Calculated properties

Crystal & Space group & Case & Method & Remark & Result & experimental value \\
\hline
LaRu$_{2}$GeSi & I4mm & - & DFT-r2SCAN & - & formation energy -0.85 eV per atom & - \\
IrCo$_{2}$NiGe$_{4}$ & Pm & - & DFT-PBEsol & - & ⟨d⟩ from the Ir site to its 10 NNs 2.617 angstrom & - \\
ZnFe$_{2}$O$_{4}$ & Imma & - & vdW-DF-cx & doubtful: it includes the strain energy of another functional's geometry & formation energy -1.49 eV per atom & ZnFe2O4 (Fd-3m): formation enthalpy -1171.6 kJ/mol (298 K) \\
Mn$_{2}$PdNi$_{6}$ & C2/m & - & AM05 & - & net magnetic moment μ 1.16 μB per atom & - \\
Tl$_{4}$Bi$_{3}$Sb & I4/mmm & - & DFT-PBEsol & - & atomic volume 29.6 Å³/atom & - \\
Sr$_{2}$Fe$_{2}$BiAsN & Cm & - & DFT-HSE06 & - & net magnetic moment μ 0.02 μB per atom & - \\
Cs2PdS2 & Immm & - & CAM-B3LYP & - & theoretical bandgap energy 5.38 eV & - \\
Ti3GaC & Pm-3m & - & TPSS & - & atomic volume 14.2 Å³/atom & - \\
MnCr$_{6}$Al$_{6}$ & Immm & using the MnCr$_{6}$Ga$_{6}$ cell parameters & DFT (LDA) & - & electronic DOS in a window of about ±0.4 eV centered on the Fermi energy 0.878 states/eV per atom; maximum local spin moment 3.059 μ_B & - \\
Sb$_{2}$Se$_{2}$Te & R$\bar{3}$m & +1% [11$\bar{2}$0] uniaxial strain & HSE06+D3 & - & atomic volume 28.8 Å³/atom & unstrained Sb2Se2Te (R3m): volume 28.79 Å³/atom (diffraction) \\
C$_{4}$H$_{12}$Br$_{2}$CuN$_{20}$ & P4nc & using the C$_{4}$H$_{12}$Cl$_{2}$CuN$_{20}$ cell parameters & r2SCAN-L & - & maximum local spin moment 0.637 μ_B & - \\
MoAgPt & Cmmm & - & DFT-HSE06 & - & lowest optical phonon frequency at Γ (imaginary shown as negative) -114.7 cm⁻¹ & - \\
TiSn$_{3}$S$_{7}$Te & P3m1 & +2.4% strain along the [11$\bar{2}$0] axis, no transverse cell relaxation & MS0 & doubtful: the average over energy may be far from the value at the Fermi level itself, and can even change the other way & electronic DOS in a window of about ±0.4 eV centered on the Fermi energy 0.269 states/eV per atom & - \\
ordered Ag$_{2}$CdSn$_{0.5}$Ge$_{0.5}$S$_{4}$ & Pm & - & SCAN & - & directionally averaged hole effective mass (harmonic mean) 0.427 m0 & - \\
CSe$_{2}$ & R$\bar{3}$c & - & r2SCAN+rVV10 & - & a 12.36 angstrom; c-axis length 15.76 angstrom; ρ$_{calc}$ 3.251 g/cc; average nearest-neighbour interatomic distance 1.696 angstrom; minimum nearest-neighbour distance for C 1.693 angstrom & - \\
GaAl$_{4}$BP$_{6}$ & Cm & +3% strain along the [010] axis, no transverse cell relaxation & DFT-HSE06 & - & theoretical minimum vertical band gap 1.832 eV; directionally averaged hole effective mass (harmonic mean) 0.373 m0 & - \\
V2Sn3Se10 & P-3m1 & at 8 GPa & PBEsol+SOC & - & net magnetic moment μ 0.15 μB per atom & - \\
Li2O6RuSc & Fm-3m, #225 & - & LDA (VWN) & - & electronic DOS in a window of about ±0.2 eV centered on the Fermi energy 0.311 states/eV per atom & - \\
α-ruthenocene (C$_{10}$H$_{10}$Ru) & - & [100]–[001] shear strain: +3% & HSE06+D3 & - & theoretical bandgap energy 5.17 eV & - \\
Rb$_{2}$CuAuI$_{6}$ & I4/mmm & - & DFT-r2SCAN & - & directionally averaged hole effective mass (harmonic mean) 0.332 m0 & - \\
ordered CaTe$_{0.8}$Se$_{0.2}$ & C2/m & - & DFT-r2SCAN & - & formation energy -1.99 eV per atom & - \\
ordered LiCNSe$_{0.5}$S$_{0.5}$ & P1 & - & DFT-r2SCAN & - & atomic volume 21.8 Å³/atom & - \\
Sb$_{4}$Te$_{3}$ & R$\bar{3}$m & ε$_{biax}$ = -0.75% in the (0001) plane & optPBE-vdW & - & energy difference ΔE with respect to the unstrained lattice 0.791 meV atom⁻¹; mean in-plane stress σ$_{∥}$ (positive = tensile) -0.490 GPa & - \\
C$_{6}$H$_{8}$N$_{10}$O$_{10}$ & P$\bar{1}$ & ε$_{biax}$ = -0.5% in the (001) plane & r2SCAN+D3(BJ) & - & energy difference ΔE with respect to the unstrained lattice 0.044 meV atom⁻¹; mean in-plane stress σ$_{∥}$ (positive = tensile) -0.158 GPa & - \\